Compound	Symmetry	Case	Method	Result	experiment
SZn	P3m1, no. 156	-	DFT (r2SCAN)	lattice parameter a 3.809 Å; unit-cell parameter c 31.11 Å; density ρ 4.138 g/cc; average nearest-neighbor distance ⟨d_NN⟩ 2.333 Å; minimum first-shell distance around S 2.332 Å; maximum first-shell bond length around sulfur 2.338 Å	SZn (wurtzite, P63mc): density 4.1 g/cm³ (300 K)
Hg3Mg4S6Se	R3m, no. 160	-	hybrid DFT (HSE06)	lattice parameter a 4.118 Å; unit-cell parameter c 70.25 Å; density ρ 4.686 g/cc; average nearest-neighbor distance ⟨d_NN⟩ 2.486 Å	-
C2PbSnTi4	P2/m, no. 10	-	DFT (r2SCAN)	lattice parameter a 5.546 Å; unit-cell parameter b 3.199 Å; unit-cell parameter c 7.192 Å; density ρ 7.293 g/cc; average nearest-neighbor distance ⟨d_NN⟩ 2.358 Å; cell angle beta (conventional cell) 104.9 deg	-
Ir3V	Pm-3m, no. 221	under an applied pressure of 2 GPa	DFT (r2SCAN)	lattice parameter a 3.802 Å; density ρ 18.96 g/cc; average nearest-neighbor distance ⟨d_NN⟩ 2.689 Å; ⟨d_NN⟩ (V site, 12-fold coordination) 2.689 Å	Ir3V (Pm-3m) at ambient pressure: a = 3.81 Å (diffraction)
CGe3Si2Sn2	Cmm2, no. 35	-	DFT (r2SCAN)	lattice parameter a 7.699 Å; unit-cell parameter b 7.891 Å; unit-cell parameter c 5.603 Å; density ρ 5.108 g/cc; average nearest-neighbor distance ⟨d_NN⟩ 2.234 Å	-
TiSn2S2Te2Se2	C2/m	-1% biaxial strain in the (100) plane	r²SCAN+D3(BJ)	lattice parameter a 14.35 Å; unit-cell parameter b 3.664 Å; unit-cell parameter c 9.389 Å; density ρ 5.342 g/cc; average nearest-neighbor distance ⟨d_NN⟩ 2.612 Å; minimum first-shell distance around Se 2.584 Å	-
WMoIrCu	Pmm2	at 20 GPa	DFT (r2SCAN)	lattice parameter a 2.675 Å; unit-cell parameter b 4.294 Å; unit-cell parameter c 4.705 Å; density ρ 16.45 g/cc; average nearest-neighbor distance ⟨d_NN⟩ 2.638 Å; minimum first-shell distance around Ir 2.626 Å	-
NbO7Y3	Cmcm, no. 63	biaxially strained by +0.8% in the (001) plane	hybrid DFT (HSE06)	lattice parameter a 10.59 Å; unit-cell parameter b 7.357 Å; unit-cell parameter c 7.412 Å; density ρ 5.423 g/cc; average nearest-neighbor distance ⟨d_NN⟩ 2.084 Å; minimum first-shell distance around Nb 1.939 Å	-